Calculations on TiMnRuAl (F-43m) (spins parallel) with mBEEF yield a largest single-site spin moment (m_max) of 2.769 μB.
Calculations on Al1 B2 In1 P4 (P3m1) with PET-MAD-S 1.6 (machine-learned potential) yield a ΔHf of -0.13 eV atom⁻¹.
With PET-OMAD-S+D3(BJ) (machine-learned potential), we obtain for Cl5 Na4 Tl1 (Immm) (remark: without LO-TO splitting) a top zone-centre optical mode of 234 1/cm.
Calculations on Ni2 S1 Se3 (C2/m) (under biaxial strain of +1.5% in the (010) plane, other dimensions fixed) with rev-vdW-DF2 yield a density of states N(E) averaged over approximately EF ± 0.4 eV of 0.506 states/eV per atom, an E_strain of 3.410 meV atom⁻¹ and an average in-plane stress (tensile positive) of 2.182 GPa.
Calculations on Rb2PtF6 (P-3m1) with PBEsol yield a mean atomic volume of 16.3 Å³ per atom.
Calculations on O6 Ti1 Y3 (R3) with HSE06 yield a net magnetization of 0.10 Bohr magnetons per atom.
In experiments on C2H6N10O2 (P-1) at ambient pressure, the volume is 8.73 Å³/atom (153 K, diffraction). With PET-OMat-S+D3(BJ) (machine-learned potential), we obtain for C₂H₆N₁₀O₂ (P-1) (pressure: 2 GPa) a mean atomic volume of 8.3 Å³ per atom.
With LDA, we obtain for Al2 Co1 (Fm-3m) a C44 of 51.56 GPa, a Poisson's ratio (Voigt–Reuss–Hill average) of 0.317, a longitudinal sound speed in the polycrystalline material of 6.891 km s⁻¹, a polycrystalline transverse sound velocity of 3.566 km s⁻¹ and a Debye temperature from elastic constants of 489.4 K.
Calculations on Ga1 Si1 Ti2 (P6₃/mmc) with PBEsol yield a mean atomic volume of 16.7 Å³ per atom.
With PET-MAD-S 1.6 (machine-learned potential), we obtain for Ag4 Ca1 P2 (R-3m) a bulk modulus K of 69 GPa.
Calculations on Ge1 Hf1 N1 Sc6 (F-43m) with PET-OMat-S (machine-learned potential) yield a Hill shear modulus of 32.03 GPa, a modulus of elasticity (Hill average) of 82.46 GPa, a C11 of 92.97 GPa, a C12 of 50.34 GPa, a C44 of 42.09 GPa and a Poisson's ratio (Voigt–Reuss–Hill average) of 0.287.
With PET-OMat-S (machine-learned potential), we obtain for Fe1 Si2 V2 (P4/mbm) (remark: doubtful: it relaxed to a cell whose proportions differ from the given one's by over 8%) a lowest optical phonon frequency at Γ (imaginary shown as negative) of 133.8 1/cm.